Q: What does DFT (r2SCAN) give for Cu2W4O11Te2 in I4/mmm?
A: The volume per atom is 16 A^3/atom.

Q: What does hybrid DFT (HSE06) give for actinium beryllium oxide (Ac2BeO4) in P21/c, monoclinic?
A: The volume per atom is 14 A^3/atom.

Task: estimate the DFT-PBEsol result for titanium platinum nitride (Ti9Pt7N2) in Pm-3m, cubic.
Answer: volume per atom 14 A^3/atom

Task: estimate the DFT (r2SCAN) result for calcium lanthanum palladium oxide (CaLa2PdO6) in P21/c, monoclinic.
Answer: volume per atom 14 A^3/atom

Task: estimate the DFT (r2SCAN) result for Mg4Al6O12Se in I-43m, cubic.
Answer: volume per atom 14 A^3/atom

Q: What does DFT (r2SCAN) give for CsLaAu2Bi2 intermetallic in P63/mmc, hexagonal?
A: The volume per atom is 34 A^3/atom.

Experiment gives ZnWO4 (P2/c) a volume of 11.03 Å³/atom (diffraction).
Q: What does DFT (r2SCAN) give for sanmartinite (zinc tungstate)?
A: The volume per atom is 11 A^3/atom.

When GaP (F-43m) is measured, the volume is 20.24 Å³/atom (diffraction).
Q: What does DFT (r2SCAN) give for 2H-gallium phosphide?
A: The volume per atom is 20 A^3/atom.

Q: What does DFT (r2SCAN) give for InAl2Sb3 in Cmc21?
A: The volume per atom is 31 A^3/atom.

Task: estimate the r2SCAN+U result for cesium molybdenum oxide (Cs3Mo2O8) in P1, triclinic.
Answer: volume per atom 22 A^3/atom

Task: estimate the hybrid DFT (HSE06) result for ZnGa2GeP4 in I-42m, tetragonal.
Answer: volume per atom 20 A^3/atom

Q: What does revTPSS give for Ni4GeSi in Pmn21?
A: The volume per atom is 11 A^3/atom.

Q: What does PBE0 give for potassium sodium barium oxide (KNa5Ba3O6) in P21/m, monoclinic?
A: The volume per atom is 18 A^3/atom.

When NiO (Fm-3m) is measured, the volume is 9.08 Å³/atom (diffraction).
Q: What does r2SCAN+U give for NiO in Fm-3m?
A: The volume per atom is 9 A^3/atom.

Q: What does r2SCAN+rVV10 give for In7AsP6 in Cmc21, orthorhombic?
A: The volume per atom is 26 A^3/atom.

Q: What does DFT (r2SCAN) give for BaZr6Nb2Sb4S24 in P-31m, trigonal?
A: The volume per atom is 30 A^3/atom.

Experiment gives ZrPtGe (Pnma) a volume of 16.91 Å³/atom (295 K, diffraction).
Q: What does DFT (r2SCAN) give for ZrPtGe in P-6m2?
A: The volume per atom is 20 A^3/atom.

Task: estimate the r2SCAN+U result for Cs16Li16Co7O28(CO4) in P1, triclinic.
Answer: volume per atom 16 A^3/atom

Q: What does r2SCAN+rVV10 give for Zr2O3Te in Pca21?
A: The volume per atom is 16 A^3/atom.

Q: What does DFT (r2SCAN) give for Nb4O9(O2) in P1, triclinic?
A: The volume per atom is 12 A^3/atom.

Task: estimate the r2SCAN+rVV10 result for mercury cadmium sulfide (HgCd2S3) in Cc, monoclinic.
Answer: volume per atom 25 A^3/atom

Q: What does DFT (r2SCAN) give for vanadium indium carbide (V2In2C) in P-3m1, trigonal?
A: The volume per atom is 16 A^3/atom.

Q: What does r2SCAN+rVV10 give for GdYBi22As8Te24 in P1, triclinic?
A: The volume per atom is 33 A^3/atom.

Measurements on PtGe (Pnma) find a volume of 16.08 Å³/atom (diffraction).
Task: estimate the DFT (r2SCAN) result for PtGe (platinum monogermanide) in Cmc21, orthorhombic.
Answer: volume per atom 17 A^3/atom

Q: What does DFT (r2SCAN) give for Sr6GeAsN2 in Pmn21, orthorhombic?
A: The volume per atom is 27 A^3/atom.

Task: estimate the DFT (r2SCAN) result for sodium tantalum nitride (NaTa3N4) in P-3m1, trigonal.
Answer: volume per atom 11 A^3/atom

Experimentally, SiO2 (C2/c) has a volume of 12.71 Å³/atom (diffraction).
Q: What does DFT (r2SCAN) give for coesite (silica)?
A: The volume per atom is 11 A^3/atom.

Task: estimate the DFT (r2SCAN) result for KBa7Ni9Ru3Zn4GeAs15 in Pmm2, orthorhombic.
Answer: volume per atom 21 A^3/atom

When ZnTe (F-43m) is measured, the volume is 28.08 Å³/atom (diffraction).
Task: estimate the r2SCAN+rVV10 result for ZnTe in Pnnm.
Answer: volume per atom 29 A^3/atom

Q: What does DFT (r2SCAN) give for RuCu intermetallic in P4/nmm, tetragonal?
A: The volume per atom is 13 A^3/atom.

Task: estimate the r2SCAN+rVV10 result for KLiSn2 intermetallic in I41/acd, tetragonal.
Answer: volume per atom 35 A^3/atom

Task: estimate the DFT (r2SCAN) result for YNi2P2 in I4/mmm.
Answer: volume per atom 14 A^3/atom